r2SCAN predicts that NaCa2Nd5Al4O16 (space group Pmm2, #25) has a bulk modulus of 172 GPa.

r2SCAN predicts that a neutral nitrogen monovacancy (VN) in ScTi4N5 (space group Immm, #71) (N-rich) has a formation energy of 3.05 eV.

r2SCAN+rVV10 gives In8Al4SbAs11 (space group Cm, #8) a volume of 26.6 Å³ per atom.

r2SCAN predicts that tetragonal BaC2 (space group I4/mmm) has a density of 3.86 g/cm³, an energy above competing phases of 51 meV/atom and a cohesive energy of 5.84 eV/atom. Experimentally, it has a density of 3.895 g/cm³ (tetragonal, X-ray).

r2SCAN+rVV10 predicts that Mg2NiN2 (space group R-3m) has a density of 3.40 g/cm³, an energy above competing phases of 103 meV/atom and a cohesive energy of 4.17 eV/atom.

HSE06 predicts that tin diselenide (space group Fd-3m, #227) has a computed least direct gap of 1.17 eV. Experimentally, SnSe2 (P-3m1) has a smallest direct gap of 1.62 eV (optical measurement).

r2SCAN gives MgZr3N4 (space group I4/mmm, #139) a volume of 11.7 Å³ per atom.

r2SCAN+rVV10 predicts that KAgIn2S4 (space group I-42m, #121) has a volume of 27.0 Å³ per atom.

r2SCAN gives Ba4Al6O12(O2) (space group R3m, #160) a formation energy of -3.15 eV per atom.

r2SCAN predicts that BeZnP4 (space group P41, #76) has a formation energy of -0.34 eV per atom.

HSE06 predicts that Sr16Ge3As2Te7 (space group P1, #1) has a computed band gap of 1.60 eV.

r2SCAN+U gives BaMn6O12 (space group C2/m, #12) a volume of 11.1 Å³ per atom.

r2SCAN gives the CaMg6Cu6 (0 1 1) surface (space group Immm, #71) (remark: on the CaCu2 side of (011), nearest to Cu) an energy of NH3's fragments side by side in r2SCAN of -0.99 eV.

the study of a defect (r2SCAN, against HSE06's band edges, with one trapped carrier's self-interaction removed) gives arsenic replacing selenium (AsSe) in Be4Se3S (space group Pmn21, #31) a defect's formation energy in mid-gap, under the growth that favours it of 0.21 eV.

DD-RSH-CAM with spin-orbit coupling predicts that sulvanite-type copper niobium sulfide has a computed excess of the least direct gap over the band gap by DD-RSH-CAM of 0.56 eV.

HSE06 predicts that BiHf15O32 (space group P1, #1) has a computed band gap of 1.56 eV.

r2SCAN gives MnFe3Ga2 (space group C2/c) a formation energy of -0.09 eV per atom.

r2SCAN predicts that Fe2GeSi (space group P4/mmm, #123) has a density of 8.08 g/cm³, an energy above competing phases of 231 meV/atom, a cohesive energy of 4.42 eV/atom and a states at Fermi level of 0.11 per eV per atom.

r2SCAN gives NaBiO3 (space group R3c) a volume of 13.2 Å³ per atom. Experimentally, NaBiO3 (R-3) has a volume of 14.30 Å³/atom (diffraction).

r2SCAN gives Co3Si (space group P63/mmc, #194) a shear modulus of 78 GPa and a Young's modulus of 209 GPa.

r2SCAN predicts that Hf4Ta2Sn3C4 (space group P63/mmc, #194) has a magnetic moment of 0.00 μB per atom.

r2SCAN gives wurtzite nickel(II) oxide a density of 5.75 g/cm³, an energy above competing phases of 310 meV/atom and a cohesive energy of 4.60 eV/atom. In experiments on NiO (Fm-3m), the cohesive energy is 915 kJ/mol (heats of formation). In experiments on NiO (halite, Fm-3m), the density is 6.85 g/cm³ (calculated from molar volume).

r2SCAN gives Nb2Al2GeSi (space group Pmma, #51) a magnetic moment of 0.00 μB per atom.

the study of doping limits (r2SCAN, against HSE06's band edges) gives Hg2Zn3GeP2Se4 (space group P-4m2, #115) a p-type doping limit above the valence-band top of 0.32 eV and a n-type doping limit below the conduction-band bottom of -0.52 eV.